First-principles data

## SbB5N6 (space group P-6m2)
PBE+D3(BJ) results
volume per atom: 12 Å^3/atom

## NiAs-type TiSb
PBE results
volume per atom: 22 Å^3/atom
lab value: volume 22.91 Å³/atom (diffraction)

## potassium calcium chloride (KCaCl3) (space group Pm-3m)
PBE results
volume per atom: 31 Å^3/atom

## Ag2ClBr (space group P3m1)
vdW-DF-C09 results
volume per atom: 28 Å^3/atom

## Pb2Zr2N3F3 (space group Pmmm), external pressure of 10 GPa
PBE results
volume per atom: 14 Å^3/atom

## niobium zirconium oxide (NbZrO4) (space group P4/mmm)
PBEsol results
volume per atom: 10 Å^3/atom

## Ta-W-Co compound TaWCo6 (space group P-6m2), (11-20) biaxial strain, ε = -2.4%
MACE-MPA-0 (machine-learned potential) results
volume per atom: 12 Å^3/atom

## manganese iron silicide (Mn3FeSi4) (space group R3)
PBEsol results
volume per atom: 11 Å^3/atom

## tin silicide (SnSi3) (space group P3m1), external pressure of 1.5 GPa
GFN1-xTB (tight binding) results
volume per atom: 24 Å^3/atom

## zirconium titanium vanadium carbide (ZrTi2VC4) (space group Pmmm), (001) biaxial strain, ε = -3.6%
vdW-DF-cx results
volume per atom: 10 Å^3/atom

## Sn6S3SeTe2 (space group C2/m)
r2SCAN results
volume per atom: 28 Å^3/atom

## Li7SbO6 (space group R3)
PBEsol results
volume per atom: 9 Å^3/atom
lab value: volume 9.05 Å³/atom (diffraction)